NiS₂O₆F₂ [P3̄, trigonal]
functional: r2SCAN+U+rVV10
mean atomic volume: 12.6 Å3/atom

CuZr4S8 [F-43m]
functional: r2SCAN
ρ: 4.02 g/cm3
energy above the lowest-energy combination of other phases: -4 meV per atom
atomisation energy per atom: 5.53 eV/atom
D(E_F): 0.28 per eV per atom

chalcopyrite AgAlS2 [I-42d], (110) surface
functional: the study of adsorption in HSE06 (starting from r2SCAN's structures)
HSE06 adsorption energy of H: 0.84 eV

Tb(SeO₃)F [P2₁/m, monoclinic]
functional: HSE06
remark: 4f levels left out
calculated minimum direct band gap: 5.71 eV

La₃₂SbN₃₁ [Pm3̄m, cubic]
functional: r2SCAN
magnetic moment per atom: 0.00 μB/atom

Ti₃PdZn₂ [Pmmm, orthorhombic]
functional: r2SCAN
K_0: 129 GPa

Tm2Si2O7 [C2/m]
functional: HSE06
remark: 4f levels left out
calculated minimum direct band gap: 6.64 eV

PbY₂O₂ [I4/mmm, tetragonal]
functional: r2SCAN+rVV10
ρ: 6.81 g/cm3
energy above the lowest-energy combination of other phases: -24 meV per atom
atomisation energy per atom: 6.34 eV/atom
D(E_F): 0.24 per eV per atom

Ag₁₆Al₁₅SbTe₈Se₂₄ [P1, triclinic]
functional: HSEsol
calculated fundamental gap including spin–orbit effects: 1.78 eV
ρ: 5.25 g/cm3

LiVSiO₄ [Cmcm, orthorhombic]
functional: r2SCAN+U
ρ: 3.66 g/cm3
energy above the lowest-energy combination of other phases: 9 meV per atom

TiNiP [Pnma]
functional: OFR2
mean atomic volume: 12.2 Å3/atom

Ag₂HgSiTe₂Se₂ [C2, monoclinic], aluminum in an interstitial position
functional: a hydrogen-like model (on r2SCAN+rVV10's band mass)
remark: a hydrogen-like estimate
depth of the donor charge transition level from the CBM: 0.01 eV

(012)-oriented Hf₈RuTe₆ surface [Pmmn, orthorhombic]
functional: r2SCAN
vacuum work function: 3.68 eV

(101̄1)-oriented Ba₂₄Zr₅ReO₃₆ surface [P3̄, trigonal]
functional: r2SCAN
E_surf: 0.73 J/m2

2H-WS2 [P63/mmc]
functional: rev-vdW-DF2
interlayer slip barrier per unit area: 2.70 meV/Å²
interlayer sliding barrier (at the harder gap if there are two): 2.70 meV/Å²

ZrRhSb [F4̄3m, cubic]
functional: HSE06
calculated minimum direct band gap: 2.49 eV
calculated fundamental gap including spin–orbit effects: 1.49 eV

(201)-oriented PbIn₂S₄ surface [Pnma, orthorhombic]
functional: r2SCAN
E_surf: 0.45 J/m2

CoGe2 [Cmce]
functional: PBEsol
mean atomic volume: 14.0 Å3/atom

famatinite-type In₀.₂₅Ga₀.₇₅P [I4̄2m, tetragonal]
functional: r2SCAN
mean atomic volume: 21.5 Å3/atom

(110)-oriented Pr₂Ti₃O₈Cl₂ surface [Pbcn, orthorhombic]
functional: r2SCAN
remark: 4f levels left out
valence band maximum below the vacuum level: 6.81 eV

SmCu2Ga2 [P4/nmm]
functional: r2SCAN
elastic shear modulus: 44 GPa
E-modulus: 116 GPa

Pd₅Sn₃ [Cmmm, orthorhombic]
functional: r2SCAN
elastic shear modulus: 34 GPa
E-modulus: 93 GPa

HgGeSb₂ [I4̄2d, tetragonal]
functional: r2SCAN+rVV10
elastic shear modulus: 24 GPa
E-modulus: 61 GPa

rhombohedral Sb2Te3 [R-3m], (0001) surface
functional: r2SCAN
r2SCAN-calculated hydrogen adsorption energy ΔE_H: 1.175 eV
r2SCAN-calculated adsorption energy E_ads for CO: -0.03 eV
r2SCAN adsorption energy of H relative to that of CO: 1.20 eV

UIrAl [P6̄2m, hexagonal]
functional: r2SCAN+rVV10
magnetic moment per atom: 0.00 μB/atom
experiment: net moment = 0.32 μB/atom (at a low temperature, by magnetisation measurements, on a single crystal)

YWC2 [Pnma], (102) surface
functional: PBEsol
vacuum work function: 3.46 eV

Cu₂InAlSe₄ [I4̄, tetragonal]
functional: r2SCAN+rVV10
magnetic moment per atom: 0.00 μB/atom

Ti4NiC2 [Cmcm]
functional: r2SCAN
magnetic moment per atom: 0.00 μB/atom

(011̄2)-oriented Ag₈Ga₇TiO₁₆ surface [R3̄m, rhombohedral]
functional: r2SCAN
E_surf: 0.79 J/m2

Y₅Pt₃ [C2/c, monoclinic]
functional: r2SCAN
equilibrium crystal shape (ECS) elongation: 1.01
flatness of the Wulff construction: 1.169
fraction of the Wulff shape covered by the predominant {hkl} family: 16 %
⟨γ⟩_Wulff: 1.10 J/m2
formation energy of a 5 nm nanoparticle: -0.847 eV/atom
sphericity of the equilibrium crystal shape: 0.96

orthorhombic Bi₂Se₃ [Pnma, orthorhombic], phosphorus incorporated on the selenium sublattice
functional: r2SCAN+rVV10, against HSE06's band edges
depth of the donor charge transition level from the CBM: 0.74 eV
acceptor CTL w.r.t. VBM: 0.79 eV
ionisation energy of the defect's deepest level with respect to the closer band edge: 0.74 eV

Bi₃O₂F₅ [Pnma, orthorhombic]
functional: a learned potential, on slabs that it relaxed and DFT didn't
⟨γ⟩_Wulff (MLIP-relaxed slabs, not DFT-relaxed): 0.41 J/m2
relative area of the predominant {hkl} family on the equilibrium crystal shape (ECS), from MLIP-optimized slabs without DFT reoptimization: 32 %
Wulff shape flatness (MLIP-relaxed slabs, no DFT relaxation): 1.02
elongation of the equilibrium crystal shape from slabs relaxed with a machine-learned potential rather than DFT: 1.492
Wulff shape sphericity (MLIP-relaxed slabs, no DFT relaxation): 0.88